{"formula": "Sr₂AuBrF₂", "sg": "P4mm, tetragonal", "xc": "DFT (PBE)", "calculated least direct gap [eV]": 2.98}
{"formula": "Na₂CdSe₂", "sg": "P2₁/m, monoclinic", "xc": "r2SCAN+rVV10", "calculated least direct gap [eV]": 1.70}
{"formula": "BaZnSn₂Se₆", "sg": "P1, triclinic", "xc": "HSE06 hybrid DFT", "calculated least direct gap [eV]": 2.12}
{"formula": "K₃AlZrBr₁₀", "sg": "R3m, rhombohedral", "xc": "HSE06 hybrid DFT", "calculated least direct gap [eV]": 4.17}
{"formula": "LiMgBO3", "sg": "P-1", "xc": "HSE06 hybrid DFT", "calculated least direct gap [eV]": 6.88, "density [g/cm³]": 2.61, "energy above competing phases [meV/atom]": -13}
{"formula": "GeO₂", "sg": "Cmcm, orthorhombic", "measured": "GeO2 (rutile, P42/mnm): band gap = 4.68 eV; GeO2 (α): density = 6.239 g/cm³", "xc": "HSE06 hybrid DFT", "calculated least direct gap [eV]": 3.27, "density [g/cm³]": 5.64, "energy above competing phases [meV/atom]": 187}
{"formula": "CaCr₂Se₄", "sg": "Imma, orthorhombic", "xc": "r2SCAN meta-GGA", "calculated least direct gap [eV]": 0.98}
{"formula": "Zr₃N₃ICl₃", "sg": "P1̄, triclinic", "xc": "HSE06 hybrid DFT", "calculated least direct gap [eV]": 1.81}
{"formula": "CuPt-ordered GaAs₀.₅P₀.₅", "sg": "R3m, rhombohedral", "measured": "GaAs0.5P0.5 (alloy, F-43m): smallest direct gap = 2.04 eV (polycrystal, 1e+17 carriers per cm³, 300 K, electroreflectance)", "xc": "HSE06 hybrid DFT", "calculated least direct gap [eV]": 1.92}
{"formula": "Ca₃MoO₆", "sg": "P2₁/c, monoclinic", "xc": "HSE06 hybrid DFT", "calculated least direct gap [eV]": 4.00}
{"formula": "K₂PdH₄", "sg": "I4/mmm, tetragonal", "xc": "r2SCANh", "calculated least direct gap [eV]": 3.76, "density [g/cm³]": 2.42, "energy above competing phases [meV/atom]": -38}
{"formula": "SrPb3F8", "sg": "Pm", "xc": "PBE0", "calculated least direct gap [eV]": 6.71, "density [g/cm³]": 7.41, "energy above competing phases [meV/atom]": 27}
{"formula": "fergusonite LuNbO₄", "xc": "r2SCAN meta-GGA", "calculated least direct gap [eV]": 4.18}
{"formula": "Ba₂GeS₄", "sg": "Pnma, orthorhombic", "xc": "r2SCAN+rVV10", "calculated least direct gap [eV]": 2.74}
{"formula": "PbF₂", "sg": "P6̄2m, hexagonal", "measured": "PbF2 (CaF2 type, Fm-3m): band gap = 5.0 eV (approximate); PbF2 (phase not stated): density = 8.445 g/cm³ (298 K)", "xc": "HSE06 hybrid DFT", "calculated least direct gap [eV]": 4.52, "density [g/cm³]": 8.60, "energy above competing phases [meV/atom]": 46}
{"formula": "tetragonal SrCuO₂", "measured": "SrCuO2 (Cmcm): band gap = 1.42 eV (single crystal, 300 K, polarized absorption), density = 5.32 g/cm³ (single crystal, X-ray density)", "xc": "r2SCANh", "calculated least direct gap [eV]": 2.25, "density [g/cm³]": 5.81}